First-principles data

DFT (PBEsol) predicts that Ba4FeCoO6 (C2/m) has a volume of 16.2 Å³/atom.
DFT (r2SCAN) predicts that La2CrMoO8 (C2) (remark: doubtful) has a volume of 13.7 Å³/atom.
PET-OMat-S (machine-learned potential) gives Hf2AlSiGe (Imm2) a volume of 17.4 Å³/atom.
PET-MAD-S 1.6 (machine-learned potential) predicts that Pb5SnS5Se (P3m1) ((0001)-plane biaxial strain: +3.6%) has a volume of 27.7 Å³/atom.
DFT (r2SCAN) predicts that alpha-bismuth trioxide (at 5 GPa) has a volume of 15.5 Å³/atom. Measurements on Bi2O3 (P21/c) at ambient pressure find a volume of 16.47 Å³/atom (diffraction).
DFT (PBEsol) gives YScCuAg (F-43m) a volume of 19.9 Å³/atom.
DFT (r2SCAN) gives Mg2ScPd2 (C2/m) (+0.8% uniaxial strain along [001]) a volume of 17.6 Å³/atom.
DFT (r2SCAN) gives CoAgTe4 (P2/m) (at 1 GPa) a volume of 25.2 Å³/atom.
OFR2 predicts that BaHfSiO5 (C2/c) has a volume of 14.0 Å³/atom.
DFT (r2SCAN) gives In3Al3PAs5 (P3m1) a volume of 25.1 Å³/atom.
DFT (r2SCAN) gives BaMgAu2In2 (P-3m1) a volume of 26.0 Å³/atom.
DFT (r2SCAN) predicts that InBiS2 (C2/m) has a volume of 26.1 Å³/atom.
SOGGA11 predicts that Cu4As (I4/m) (uniaxial strain ε = +1.2% along [110]) has a volume of 13.6 Å³/atom.
DFT (PBEsol) gives LaCuOTe (lanthanum copper oxytelluride) (P4/nmm) a volume of 19.6 Å³/atom.
hybrid DFT (HSE06) gives PbZn4SeTe4 (R3m) a volume of 30.7 Å³/atom.
hybrid DFT (HSE06) gives CoFe2Cu2 (P2/m) a volume of 12.4 Å³/atom.
DFT (PBEsol) predicts that Ba3Sc2ZrS7O2 (C2/m) has a volume of 21.7 Å³/atom.
DFT (PBEsol) gives Ga9NAs8 (P31m) a volume of 21.1 Å³/atom.
DFT (r2SCAN) gives SnGeC6 (P3m1) a volume of 9.8 Å³/atom.
DFT (r2SCAN) predicts that ScAgCd2 (Fm-3m) has a volume of 19.7 Å³/atom.
r2SCAN+rVV10 predicts that Hf3S2Se2Te2 (P3m1) has a volume of 26.0 Å³/atom.
HISS predicts that Si7Ge9 (P3m1) has a volume of 21.2 Å³/atom.
DFT (r2SCAN) gives RbAgZnO2 (I4mm) a volume of 18.7 Å³/atom.
rVV10+SOC gives Ga3AlP2Sb2 (Cmm2) a volume of 25.5 Å³/atom.
hybrid DFT (HSE06) predicts that Zr2S (P-3m1) has a volume of 20.0 Å³/atom.
DFT (r2SCAN) predicts that Al4GaAs5 (Imm2) has a volume of 22.9 Å³/atom.
DFT (PBEsol) gives Sr2Cr2OTe2F2 (I4/mmm) (at 12 GPa) a volume of 15.7 Å³/atom.
SCAN+rVV10 predicts that BiSb3Te6 (Cm) has a volume of 33.7 Å³/atom.
HSE12s gives Ta2NbSn3Se6 (P-62m) a volume of 23.4 Å³/atom.
DFT (LDA) predicts that SnGeSi6 (Pmm2) has a volume of 21.7 Å³/atom.
DFT (r2SCAN) gives PbPdPt2O6 (Cmmm) a volume of 12.5 Å³/atom.
DFT (r2SCAN) gives Pd5Ge (C2/m) a volume of 14.9 Å³/atom.